DFT results

We ran GAM on InSbTe2 [C2/m] and found that its mean atomic volume is 37 Å³/atom.
We ran r2SCAN meta-GGA on tetragonal B2NiTi2 [No. 127] and found that its mean atomic volume is 10 Å³/atom.
When ZnZr3 [P63/mmc] is calculated with r2SCAN meta-GGA, the mean atomic volume is 21 Å³/atom.
When tetragonal HfMg2Zn3 [No. 123] is calculated with PET-OMAD-S (machine-learned potential), the mean atomic volume is 17 Å³/atom.
We ran DFT-LDA on Li2PbGeS4 [I-42m] and found that its mean atomic volume is 20 Å³/atom.
We ran r2SCAN meta-GGA on tetragonal BrClMgO2Sr2 [No. 107] and found that its mean atomic volume is 19 Å³/atom.
We ran rVV10 on monoclinic O3PdTe [No. 11] (-1% biaxial strain in the (001) plane) and found that its mean atomic volume is 16 Å³/atom.
We ran SCAN+rVV10 on PtZr2S3Se3 [P3m1] and found that its mean atomic volume is 23 Å³/atom.
We ran vdW-DF2 on orthorhombic Cu2Si [No. 71] (remark: doubtful: it relaxed to a cell whose proportions differ from the given one's by over 8%) and found that its mean atomic volume is 14 Å³/atom.
When HfNb2C2 [C2/m] is calculated with HISS, the mean atomic volume is 14 Å³/atom.
We ran r2SCAN meta-GGA on Ag3Au2Zn [P4/mmm] and found that its mean atomic volume is 17 Å³/atom.
We ran DFT-LDA on beta-O7P2Zn2 [No. 12] and found that its mean atomic volume is 10 Å³/atom. In experiments on O7P2Zn2 (C2/c), the volume is 10.96 Å³/atom (diffraction).
We ran r2SCAN+rVV10 on rhombohedral As4B3In [No. 160] (at 10 GPa) and found that its mean atomic volume is 15 Å³/atom.
When Fe2Ga2S5 [P-3m1] (-1.2% uniaxial strain along [11-20]) is calculated with rVV10 (remark: not the ground state), the mean atomic volume is 19 Å³/atom.
We ran PET-OMAD-S (machine-learned potential) on tetragonal Cs2O [No. 136] and found that its mean atomic volume is 34 Å³/atom. Experiment gives Cs2O (R-3m) a volume of 33.10 Å³/atom (diffraction).
We ran PET-MAD-S 1.6 (machine-learned potential) on triclinic Li2S2ScSe2Tl [No. 1] (-0.75% uniaxial strain along [010]) and found that its mean atomic volume is 25 Å³/atom.
We ran DFT (PBEsol) on tetragonal CSi2W2Y [No. 123] and found that its mean atomic volume is 15 Å³/atom.
We ran HSE06 hybrid DFT on cubic Ga4Mn [No. 229] (at 4 GPa) and found that its mean atomic volume is 17 Å³/atom.
We ran PET-MAD-S 1.6 (machine-learned potential) on cubic Cl6Cs2GeMg [No. 225] and found that its mean atomic volume is 28 Å³/atom.
When cubic GaMnRh2 [No. 225] (+0.75% uniaxial strain along [001]) is calculated with MACE-MPA-0 (machine-learned potential), the mean atomic volume is 14 Å³/atom.
When tetragonal Ge2Pd2Y [No. 139] (-0.5% uniaxial strain along [100]) is calculated with HSE06 hybrid DFT, the mean atomic volume is 18 Å³/atom.
When rhombohedral ordered CdSe0.8Te0.2 [No. 160] is calculated with HSE06 hybrid DFT, the mean atomic volume is 30 Å³/atom.
We ran DFT (PBEsol) on rhombohedral ordered Cd0.5Zn0.5S [No. 160] (-1.6% uniaxial strain along [0001]) and found that its mean atomic volume is 22 Å³/atom.
We ran r2SCAN meta-GGA on rhombohedral CGe2Sn [No. 160] (-1% biaxial strain in the (0001) plane) and found that its mean atomic volume is 19 Å³/atom.